DFT results

Formula, Space group, System, Functional, Remark, Result, lab value
monoclinic W2Al3Ge, "C2, No. 5", (1 3 -1) face, r²SCAN, -, surface energy per unit area 1.91 J m⁻², -
monoclinic Ni2Mn3O8, "C2/m, No. 12", -, r2SCAN+U, -, equilibrium crystal shape (ECS) elongation 1.011; flatness of the equilibrium crystal habit 1.98; area fraction of the dominant facet family in the Wulff shape 36 %; area-averaged γ of the equilibrium crystal shape (ECS) 1.14 J m⁻²; ΔE_f (5 nm particle) -1.569 eV atom⁻¹; equilibrium morphology sphericity 0.86, -
Dy2S3, Pnma, -, r2SCAN+rVV10, -, V/N 21.2 Å³/atom, volume 21.38 Å³/atom (diffraction)
monoclinic cobalt monogermanide, -, -, r²SCAN, -, bulk modulus B 169 GPa, -
tetragonal Tl2CdGeTe4, "I-42m, No. 121", -, HSEsol, -, V/N 30.9 Å³/atom, "volume 31.08 Å³/atom (175 K, diffraction)"
orthorhombic Cd2SnSiN4, "Pmn21, No. 31", (0 1 0) face, r²SCAN, "on (010), O next to Cd, H to Cd and N", "activation barrier E_a for H2O(ads) dissociation calculated with the r2SCAN functional 0.07 eV; E_TS(H2O dissociation, r²SCAN) -0.65 eV", -
Ti3Al5, P4/mmm, no spin, r²SCAN, -, ρ_calc 3.64 g/cm3; E_coh 4.40 eV atom⁻¹; DOS at E_F 0.592 per eV per atom, -
CaMgB2O5, P21/c, -, r²SCAN, -, ρ_calc 3.01 g/cm3; E_hull (compound itself excluded from the hull) -8 meV atom⁻¹; E_coh 6.34 eV atom⁻¹, -
orthorhombic LaLuO3 (lanthanum lutetium oxide), "Pnma, No. 62", -, r2SCAN+rVV10, -, heat of formation -3.85 eV atom⁻¹, -
rhombohedral ordered Hg0.2Cd0.8Te, "R3m, No. 160", Co interstitial, r2SCAN+rVV10, -, relaxation volume Ω_rel of an interstitial cobalt atom -2.5 Å^3; net spin moment change of the simulation cell after inserting one cobalt atom 1 Bohr magnetons, -
monoclinic Zr6As2O, "C2/m, No. 12", (0 0 1) face, PBEsol, -, surface energy per unit area 1.97 J m⁻², -
10H-silicon carbide, "P3m1, No. 156", -, r²SCAN, -, heat of formation -0.30 eV atom⁻¹, "SiC (β, cubic, F-43m): formation enthalpy -65.3 kJ/mol (298 K)"
cubic Ni6Sn2B, "Fm-3m, No. 225", -, r2SCAN+rVV10, -, bulk modulus B 191 GPa, -
tetragonal HfGeO4 (hafnium germanate), "I41/a, No. 88", -, r²SCAN, -, electron polaron level depth (E_CBM − ε_pol) 2.04 eV; stabilization energy due to electron self-trapping 0.56 eV, -
tetragonal Ag2BiSbSe4, "I-4m2, No. 119", -, r2SCAN+rVV10, -, total magnetic moment per atom 0.00 μB per atom, -
NbRu35, P-6m2, no spin, r²SCAN, -, ρ_calc 12.31 g/cm3; E_coh 6.31 eV atom⁻¹; DOS at E_F 0.756 per eV per atom, -
Cd7ZnTe8, F-43m, Cu on Zn's site, "r2SCAN+rVV10, against HSE06's band edges", -, acceptor level above the VBM 0.23 eV; deepest defect level measured from the nearest band edge 0.23 eV; defect PL peak position 1.33 eV; classical energy barrier to non-radiative capture at the defect 8.11 eV, -
trigonal LiZnInF6, "P321, No. 150", -, r2SCAN+rVV10, -, ρ_calc 4.82 g/cm3; E_hull (compound itself excluded from the hull) 33 meV atom⁻¹; E_coh 4.09 eV atom⁻¹, -
hexagonal Zr6FeBi2, "P-62m, No. 189", "(10-10) face, without spin polarization", LDA, -, surface energy per unit area 1.40 J m⁻², -
triclinic Ba17CdCr12S36, "P1, No. 1", -, r²SCAN, -, maximum on-site magnetic moment 2.80 Bohr magnetons; saturation magnetisation μ_0M_s 0.00 T; energetic preference for ferromagnetism over the lowest-lying alternative ordering -29 meV per magnetic atom, -
triclinic Cu8MgMn7O16, "P-1, No. 2", -, r2SCAN+U, -, total magnetic moment per atom 0.84 μB per atom, -
orthorhombic TiWN2, "Pnma, No. 62", -, r²SCAN, -, bulk modulus B 316 GPa, -
hexagonal Pr2Ni12Si7, "P-6, No. 174", -, r²SCAN, -, heat of formation -0.61 eV atom⁻¹, -
Sb4Te3Se3, Cm, -, r2SCAN+rVV10, -, shear modulus μ 20 GPa; modulus of elasticity 50 GPa, -
cubic Sc3ZrO, "Pm-3m, No. 221", without spin polarization, r2SCAN+rVV10, -, heat of formation -1.18 eV atom⁻¹, -
monoclinic TiGeTe6, "C2/m, No. 12", -, HSE06 with spin-orbit coupling, -, difference between the direct and fundamental band gaps (HSE06+SOC) 0.14 eV; spin–orbit lowering of the HSE06 gap E_g 0.08 eV, -
rhombohedral RbTaO3 (rubidium tantalate), "R-3, No. 148", -, HSE06, -, total magnetic moment per atom 0.00 μB per atom, -
tetragonal BaGaAlSe4, "P4/nbm, No. 125", -, DD-RSH-CAM with spin-orbit coupling, -, calculated energy gap 3.41 eV, -
8H-zinc sulfide, "P63mc, No. 186", (11-20) face, r2SCAN+rVV10, -, surface energy per unit area 0.68 J m⁻², -
Ca2Zr3O8, C2/m, -, "the study of doping limits (r2SCAN, against HSE06's band edges)", -, E_C − E_F at the n-type doping limit 0.02 eV; p-type Fermi level limit above E_v 1.82 eV, -
antiperovskite Ca3SnO, -, start: HSE06, GW (G0W0 from HSE06), -, calculated energy gap 0.68 eV, -
tetragonal Na2NiH4, "I4/mmm, No. 139", -, PBEsol, -, bulk modulus B 39 GPa, -